crystal; symmetry; case; method; result; observed
Na₂CaS₂O₈; #15; -; r2SCAN0; volume 12 Å³/atom; volume 12.78 Å³/atom (diffraction)
CaLiF₃; #161; -; DFT-r2SCAN; formation energy -3.7 eV/atom; -
Pd4B; C222; no spin; DFT-r2SCAN; "density 10.56 g/cm³; cohesive energy 4.69 eV/atom; states at Fermi level 0.382 per eV per atom"; -
CdAg₂RaSb₂; #11; -; r2SCAN+rVV10; volume 28 Å³/atom; -